Computed values

MnO₂ (space group #141); GGA-PBE (remark: not the ground state); largest spin moment on one atom 2.487 μB; energy relative to the Fd-3m structure 31.58 meV/atom [experiment: MnO2 (rutile, P42/mnm): ordered moment = 2.34 μB (for Mn, neutron scattering)]
Hg₃SeTe₂ (space group #156); PET-OMAD-S (machine-learned potential); formation energy -0.14 eV/atom
Ag₆AuInS₄ (space group #148); GGA-PBEsol; electron effective mass 0.37 m_e
CoF₄Mn (space group #65); MS2; magnetic moment 0.33 μB/atom
cubic BaSnO3 (space group Pm-3m), +1% uniaxial strain along [111], other dimensions held; vdW-DF2 (remark: without LO-TO splitting); highest zone-center phonon 516 cm-1 [experiment: BaSnO3 (cubic perovskite, Pm-3m): highest zone-centre phonon = 723 cm⁻¹ (single crystal, LO3 mode, flux-grown, far-IR spectroscopy)]
wurtzite InP; HSE; calculated smallest direct gap 1.281 eV [experiment: InP (P63mc): band gap = 1.42 eV (nanostructure, 300 K, photoluminescence)]
Ti3AlN (space group Pm-3m); r²SCAN; volume 14.0 Å³/atom
Al₂GaP₃ (space group #21), (010) biaxial strain, ε = -1%; GFN1-xTB (tight binding); volume 21.5 Å³/atom
CoCu₆Ni₂Pt₃ (space group #25); EAM (force field); volume 11.7 Å³/atom
AlCoIrTi (space group #99); SevenNet-0 (machine-learned potential); volume 13.4 Å³/atom
NiRu₅Ti₄ (space group #123), (110) biaxial strain, ε = -1.5%; GGA-PBEsol; calculated band gap 0.00 eV
PbHgSeTe (space group P3m1); GGA-PBEsol; formation energy -0.14 eV/atom
hcp Ni, (0001)-layered antiferromagnetic order; GGA-PBE; density 8.966 g/cm³; mean distance to the nearest neighbour 2.476 Å [experiment: Ni (cubic, Fm-3m): density = 8.9 g/cm³ (293 K)]
ZnHgS2 (space group R-3m); r²SCAN+rVV10+SOC (remark: doubtful: it includes the strain energy of another functional's geometry); formation energy -0.41 eV/atom
AlAsIn₂Sb₂ (space group #156); PBE+D3(BJ); density of states within about 0.2 eV of the Fermi level 0.044 states/eV per atom
MoO₆W (space group #123), P = 4 GPa; GGA-PBEsol (remark: doubtful); density of states within about 0.2 eV of the Fermi level 0.081 states/eV per atom
AsIMo (space group #62), (001) biaxial strain, ε = +0.5%; PBE+D3(BJ); lattice constant a 6.352 Å; lattice constant b 3.431 Å; lattice constant c 12.29 Å; density 7.383 g/cm³; mean distance to the nearest neighbour 2.622 Å; shortest distance from As to its first shell of neighbours 2.583 Å
HfZr2Ti2N5 (space group R3m); LAK; density of states within about 0.2 eV of the Fermi level 0.358 states/eV per atom
HfO₄Zr (space group #115), P = 6 GPa; DFT-LDA; electron effective mass 0.80 m_e
Ag₄AlGa₇ (space group #38); GGA-PBEsol; volume 18.9 Å³/atom
β-MoSi₂ (space group #180), +2.4% [1-100] uniaxial strain, lateral dimensions fixed; PBE+D2 (remark: doubtful: so small a gap may close between the k-points); calculated band gap 0.02 eV
GaP (space group #166), (11-20) biaxial strain, ε = +1%; GGA-PBEsol; energy relative to the unstrained cell 2.262 meV/atom; mean in-plane stress, positive in tension 1.769 GPa
K₂O₉Si₄ (space group #2), uniaxial strain ∥ [100]: -1.6%; MACE-MPA-0 (machine-learned potential); volume 16.6 Å³/atom [experiment: unstrained K2O9Si4 (P63/m): volume = 12.00 Å³/atom (diffraction)]
GeSi₁₀Sn (space group #8), (100) biaxial strain, ε = -2%; r²SCAN; volume 20.7 Å³/atom